Simulation summary

Q: What does HSE06@PBE give for a thin film exposing the (110) face of mercuric sulfide (HgS) (about 10 Å thick, with Te for the outermost S)?
A: The electron affinity is 4.16 eV.

Q: What does GGA-PBE give for the (10-10) surface of NiFe (R-3m) (4.4 Å film)?
A: The surface energy γ is 2.21 J m⁻².

Q: What does SevenNet-l3i5 (machine-learned potential) give for In2Ga2PSb3 (R3m)?
A: The formation enthalpy is -0.10 eV atom⁻¹.

Task: estimate the r²SCAN result for As substituting for Se in wurtzite CdSe (P63mc) (1 in 18).
Answer: total magnetic moment per cell 0.946 μ_B and maximum spin magnetic moment on a single atom 0.197 μ_B

Q: What does GGA-PBEsol give for the (11-20) surface of CoCuAl3 (P3m1) (4.0 Å film)?
A: The mean density of states in a window of roughly ±0.2 eV centred on EF is 0.794 states/eV per atom.

Q: What does GGA-PBEsol give for the (001) surface of gold (Au) (I4/mmm) (10.1 Å film)?
A: The surface energy γ is 1.41 J m⁻².
As measured, Au (fcc, Fm-3m) has a mean surface energy of 1.4 J/m² (solid surface tension).

Q: What does r²SCAN give for a neutral Cu interstitial in MgCd2ZnS4 (Pm) (32-atom cell, from the pure elements)?
A: The defect formation enthalpy ΔHf is 2.60 eV.

Task: estimate the GGA-PBEsol result for Mg2Mn3O8 (C2/m).
Answer: total magnetic moment per atom 0.69 μB per atom

Task: estimate the GGA-PBEsol result for the (11-20) surface of MgReN2 (P63/mmc) (7.2 Å film).
Answer: surface energy γ 1.34 J m⁻²

Task: estimate the GGA-PBEsol result for Co3NiB2 (Fmm2).
Answer: volume 8.4 Å³ per atom

Q: What does GGA-PBEsol give for MnP-type platinum silicide?
A: The unit-cell edge length a is 5.580 Å, the b lattice parameter is 3.603 Å and the unit-cell parameter c is 5.925 Å.
As measured, it has a = 5.577 Å (diffraction, on the paper's own axes).

Q: What does GGA-PBE give for the (010) surface of Ba3Al2Si2 (Immm) (12.5 Å film)?
A: The mean density of states in a window of roughly ±0.2 eV centred on EF is 0.605 states/eV per atom.

Task: estimate the revPBE result for tetragonal zirconium oxysulfide.
Answer: theoretical minimum vertical band gap 0.815 eV

Q: What does SevenNet-0+D3(BJ) (machine-learned potential) give for a Hg-for-Al substitution (Hg_Al) in Sc4AlN5 (R-3m) (1 in 4)?
A: The substitutional energy is 6.09 eV.

Task: estimate the GGA-PBEsol result for the (110) surface of CoFe (Pm-3m) (7.9 Å film).
Answer: vacuum work function 4.99 eV

Q: What does DFT-LDA give for a neutral B interstitial (B_i) in NaPt3B (P6/mmm) (30-atom cell)?
A: The mean density of states in a window of roughly ±0.4 eV centred on EF is 0.252 states/eV per atom.

Q: What does r²SCAN+rVV10 give for CsLuS2 (R-3m) (remark: doubtful: it includes the strain energy of another functional's geometry)?
A: The formation enthalpy is -2.16 eV atom⁻¹.

Task: estimate the HSE06@PBE result for Sb4SeS3Te2 (Pm).
Answer: theoretical band gap Eg 0.55 eV

Q: What does GGA-PBEsol give for a (100) film of LaSbTe (about 9 Å thick (on the ordered crystal's own axes), with P for the outermost Te)?
A: The vacuum work function is 4.33 eV.

Q: What does GGA-PBEsol give for a Ga-for-Al substitution (Ga_Al) (site 2 of 2) in In3Al2PAs4 (Cm) (1 in 6)?
A: The substitutional energy is 0.28 eV.

Task: estimate the GGA-PBEsol result for a freestanding sheet of GeSb2S2Te2 (remark: doubtful).
Answer: electron affinity 4.65 eV

Task: estimate the DFT-LDA result for the (010) surface of lautite (CuAsS) (Pnma) (5.7 Å film) (remark: doubtful: it includes the strain energy of another functional's geometry).
Answer: surface energy γ 0.54 J m⁻²

Q: What does GGA-PBE give for Sc2SeTe2 (P-6m2)?
A: The incompressibility is 49 GPa.

Q: What does GGA-PBE give for neutral antisite Te on the In sublattice (Te_In) in chalcopyrite silver indium telluride (32-atom cell) (remark: doubtful)?
A: The total magnetic moment per cell is 0.249 μ_B and the maximum spin magnetic moment on a single atom is 0.063 μ_B.